- Ti3Si (space group Pm-3n): RPA@r²SCAN (remark: doubtful: it includes the strain energy of another functional's geometry) formation energy -0.4 eV/atom
- SnBa6O8 (space group Fm-3m), under biaxial strain of -1.5% in the (001) plane: HSE06 (remark: doubtful: two programs disagree under PBEsol) energy relative to the unstrained cell 4.804 meV/atom
- Ni4Ta3 (space group I4/mmm), ε = +2% along [100], all other strain components zero: MACE-MPA-0 (machine-learned potential) energy relative to the unstrained cell 3.718 meV/atom, uniaxial stress, positive in tension 4.192 GPa
- chalcopyrite-type SnZnSb2: vdW-DF-C09 volume 32 Å³/atom
- Hf2NbCr3N6 (space group P3m1), at 5 GPa: HSE06 calculated band gap 0.0 eV
- CoAgO2 (space group R-3m): r2SCAN lowest optical phonon at the zone centre (negative if imaginary) -45.09 cm⁻¹
- Ga6TeSe2S3 (space group P3m1): rev-vdW-DF2 reflectance at 589 nm 30.15 %, refractive index at 589 nm 3.427, extinction coefficient at 589 nm 0.165, refractive index at 193 nm 1.623, extinction coefficient at 193 nm 2.305
- ScPS4 (space group P-1), -2.25% biaxial strain in the (001) plane, other dimensions held: rev-vdW-DF2 (remark: doubtful) hole mass (harmonic mean over directions) 1.188 m_e
- C6Cl2N2S4 (space group P2_1/c): r²SCAN+D3(BJ) volume 17 Å³/atom; vs lab value: volume = 16.90 Å³/atom (293 K, diffraction)
- Fe2Co5Ni5 (space group C2/m), +0.5% biaxial strain in the (010) plane: EAM (force field) energy relative to the unstrained cell 0.252 meV/atom, mean in-plane stress, positive in tension 0.683 GPa
- Sc3C2Ge (space group P6_3/mmc), -2.25% biaxial strain in (11-20), no Poisson relaxation: PBEsol mean distance to the nearest neighbour 2.336 Å, shortest distance from Ge to its first shell of neighbours 2.922 Å, longest distance from Ge to its first shell of neighbours 3.255 Å
- C6H10N4O (space group P-1): r2SCAN (remark: doubtful) hole mass (harmonic mean over directions) 5.232 m_e
- Al3PAs2 (space group P-3m1): r²SCAN+D3(BJ) (remark: doubtful: it includes the strain energy of another functional's geometry) formation energy -0.3 eV/atom
- CrSeBr (space group C2/m), in the unit cell of CrTeBr: rVV10 net magnetic moment 1.0 μB/atom
- Sn2InPd3 (space group P-6m2), at 2 GPa: r2SCAN change in volume -1.681 %
- C10H4F2O2Se (space group Pnma): SevenNet-l3i5+D3(BJ) (machine-learned potential) formation energy -0.2 eV/atom
- SnAg4 (space group C2/m): PBEsol volume 18 Å³/atom
- SnZn4Au5 (space group P4/mmm): PBEsol (remark: without LO-TO splitting) highest zone-center phonon frequency 161 cm-1
- Pb2ZnMoO6 (space group I4/m): WC (remark: doubtful: it includes the strain energy of another functional's geometry) formation energy -1.7 eV/atom
- Mn5FeC2 (space group Pmn21), at 4 GPa: r2SCAN calculated band gap 0.0 eV
- Pt3AgCu2Al2 (space group Pmmm): MACE-MPA-0 (machine-learned potential) shear modulus (Hill average) 63.43 GPa, Young's modulus (Hill average) 169.6 GPa, Poisson's ratio (Hill average) 0.337, longitudinal speed of sound in a polycrystal 4.516 km/s, transverse speed of sound in a polycrystal 2.241 km/s, elastic Debye temperature 308.0 K
- Rh4Cr3 (space group I4/mmm): AM05 density of states within about 0.2 eV of the Fermi level 0.982 states/eV per atom
- CrNi2Al (space group Fm-3m): PBEsol (remark: doubtful: the cell is unstable against strain in DFT) bulk modulus 183 GPa
- Sc4CoAg2Ga (space group R-3m): PBEsol formation energy -0.4 eV/atom
- LuScNb2Si2 (space group P21/m): r²SCAN+SOC (remark: doubtful: it includes the strain energy of another functional's geometry) energy relative to the P4mm order -4.045 meV/atom
- As5P, sheet: HSE06 calculated band gap 0.8 eV
- OCl2 (space group I4_1/amd), at 0.5 GPa: r²SCAN+D3(BJ) lattice constant a 7.479 Å, lattice constant c 8.785 Å, density 2.349 g/cm³, mean distance to the nearest neighbour 1.715 Å
- Co3FeSc2 (space group R-3m), under biaxial strain of -0.8% in the (0001) plane: PBEsol lattice constant a 4.835 Å, density 6.919 g/cm³, mean distance to the nearest neighbour 2.498 Å, shortest distance from Fe to its first shell of neighbours 2.367 Å, longest distance from Fe to its first shell of neighbours 2.367 Å
- HfTa3O8 (space group Pmmm): r2SCAN volume 10 Å³/atom
- B6As5Sb (space group Pm): r2SCAN (remark: doubtful) mean electron effective mass 0.29 m_e
- CuSc5Se6S2 (space group R3m), under biaxial strain of -1% in the (0001) plane: HSE06 volume 23 Å³/atom
- YP5 (space group P2_1/m): MACE-MPA-0+D3(BJ) (machine-learned potential) volume 20 Å³/atom